Task: estimate the HSE06+D3(BJ) result for TiVPb2S8 (P-3m1) (on the lattice of TiVSn2S8) (remark: doubtful).
Answer: calculated band gap 0.3 eV

Q: What does GW (G0W0 from r²SCAN) give for BaCaGeS4 (P21/m) (-2% uniaxial strain along [100])?
A: The calculated band gap is 4.3 eV.

Task: estimate the r²SCAN+rVV10 result for C5FeO5 (C2/c).
Answer: calculated band gap 3.8 eV

Task: estimate the DFT-HSE06 result for Ba2SnTiO6 (Fm-3m) (-3% [110] uniaxial strain).
Answer: calculated band gap 4.6 eV

Q: What does rSCAN give for Pt2Si3 (P63/mmc)?
A: The calculated band gap is 0.0 eV.

Task: estimate the rev-vdW-DF2 result for TaSe2 (Fmm2).
Answer: calculated band gap 0.0 eV
In the lab, TaSe2 (2H, P63/mmc) shows a band gap of 0 eV (a metal, no gap).

Task: estimate the DFT-PBEsol result for Mg2Ge (Pnma) ((001)-plane biaxial strain: +1.6%).
Answer: calculated band gap 0.0 eV
Experimentally, unstrained Mg2Ge (Fm-3m) has a band gap of 0.54 eV (polycrystal).

Task: estimate the DFT-PBEsol result for WAs2 (C2/m) ((100)-plane biaxial strain: +2.4%).
Answer: calculated band gap 0.0 eV